r²SCAN predicts that zinc blende beryllium selenide (external pressure of 5 GPa) has an average volume per atom of 16.3 Å³ per atom. r²SCAN gives Ti₂CSn MAX phase an average volume per atom of 14.9 Å³ per atom. PET-MAD-S 1.6 (machine-learned potential) predicts that SrGaSiH (P3m1, trigonal) has an average volume per atom of 18.7 Å³ per atom. Experimentally, it has a volume of 19.00 Å³/atom (diffraction). PET-MAD-S 1.6 (machine-learned potential) gives NbRuPtAl (P4mm, tetragonal) an average volume per atom of 15.0 Å³ per atom.